According to WC, the (11-20) CsIBr2 surface (R-3m) (16.1 Å thick layer) (remark: doubtful: it includes the strain energy of another functional's geometry) has a specific surface energy of 0.06 J m⁻². At the hybrid DFT (HSE06) level, a neutral hafnium vacancy (site 6 of 8) in Hf8CN5 (Cm) (28-site supercell, all Δμ = 0 relative to the elemental phases) (remark: doubtful: it includes the strain energy of another functional's geometry) shows an E_f of 2.12 eV. At the r2SCAN+rVV10 level, Mg2Cd3Se3Te2 (R3m) shows a m_h* (harmonic average over directions) of 0.345 mₑ. According to HISS, a neutral Zr-on-Sc antisite in ScZr2Fe (P4mm) (32-atom cell) has an electronic DOS in a window of about ±0.4 eV centered on the Fermi energy of 0.547 states/eV per atom. According to r2SCAN+D3(BJ), Bi2In2STe5 (P2/m) has a V/N of 31.6 Å3/atom. According to DFT (PBEsol), the (100) Ga4AlN3P2 surface (C2) (7.7 Å thick layer) (remark: doubtful: the cells may differ in a second way, such as a distortion that only some of them made, so their differences needn't come from the stated change) has an ionization energy of 5.44 eV. At the PET-OMAD-S (machine-learned potential) level, Rh3Zn2Al intermetallic (Cmmm) (remark: without LO-TO splitting) shows a highest optical phonon frequency at Γ of 325 1/cm. At the DFT (r2SCAN) level, the (010) Mg3SSe2 surface (Cc) (12.4 Å thick layer) shows a specific surface energy of 0.60 J m⁻². At the DFT (PBEsol) level, a titanium substitutional on scandium (next to 2 Cu and 10 Si) in scandium copper silicide (Sc2CuSi3) (Fmmm) (1-in-12 replacement) shows a substitutional energy of 0.92 eV. At the hybrid DFT (HSE06) level, MnFe2Ga (Immm) shows an electronic DOS in a window of about ±0.2 eV centered on the Fermi energy of 0.347 states/eV per atom, a near-E_F spin polarization of -38.80 % and a largest atomic spin magnetic moment of 3.811 μB. According to hybrid DFT (HSE06), the (100) surface plane of Pd5Sn intermetallic (C2/m) (4.1 Å thick layer) has a computed E_gap of 0.00 eV. According to hybrid DFT (HSE06), a (100) film of Sc2AlN3 (about 11 Å thick ({211} on the underlying cubic axes), with In for the outermost Sc) (remark: doubtful: this k-mesh is coarse for a metal) has a WF of 5.13 eV. At the DFT (r2SCAN) level, the (10-10) surface plane of Sr2LaAg6 intermetallic (P6/mmm) (21.3 Å thick layer) (remark: doubtful) shows an electronic DOS in a window of about ±0.2 eV centered on the Fermi energy of 0.499 states/eV per atom. According to DFT (r2SCAN), Ge substituting for As in Rb2NaAs (P63/mmc) (1 in 8) has a total spin magnetic moment of the cell of 1.007 μB. According to BEEF-vdW, Li2Cu2TeO6 (C2/m) has a largest atomic spin magnetic moment of 0.551 μB. At the DFT-LDA level, the (001) surface plane of Mg4YAg intermetallic (Pmma) (15.3 Å thick layer) (remark: doubtful: it includes the strain energy of another functional's geometry) shows a specific surface energy of 1.16 J m⁻². At the BEEF-vdW level, lanthanum cobalt bismuth antimonide (La4CoBiSb) (Amm2) shows a computed E_gap of 0.00 eV. At the DFT (r2SCAN) level, Sc4AsSe3 (I4/mmm) shows a V/N of 20.5 Å3/atom. At the hybrid DFT (HSE06) level, scandium niobium oxide (ScNbO4) (C2/c) shows a computed smallest direct gap of 5.133 eV. Experiment gives ScNbO4 (monoclinic wolframite-type, P2/c) a band gap of 4.8 eV (powder, UV-vis diffuse reflectance). According to hybrid DFT (HSE06), the (110) surface of MoRu3Al2 (P4/mmm) (8.4 Å film) has a computed E_gap of 0.00 eV. According to r2SCAN+SOC, a neutral Hf-on-Nb antisite (site 2 of 2) in HfNb2V3N6 (P3m1) (48-atom cell) has an electronic DOS in a window of about ±0.4 eV centered on the Fermi energy of 0.363 states/eV per atom. At the DFT (r2SCAN) level, a bismuth substitutional on tellurium (site 1 of 2) in Cd6SSe3Te2 (Pm) (1-in-8 replacement) shows a cell length a of 7.603 Å, a unit cell dimension b of 4.399 Å, a c-axis length of 10.88 Å, a mean dopant-site bond length (CN = 4) of 2.818 Å and a change in cell volume per atom of 0.170 %. According to MGGAC, a molybdenum substitutional on zirconium in zirconium nickel silicide (ZrNi3Si2) (P6/mmm) (1-in-6 replacement) has an electronic DOS in a window of about ±0.4 eV centered on the Fermi energy of 0.505 states/eV per atom, a near-E_F spin polarization of -7.49 %, a total spin magnetic moment of the cell of 7.896 μB and a largest atomic spin magnetic moment of 0.376 μB. At the DFT (r2SCAN) level, MgGaAs (C2) shows a shortest interatomic contact of 2.479 Å.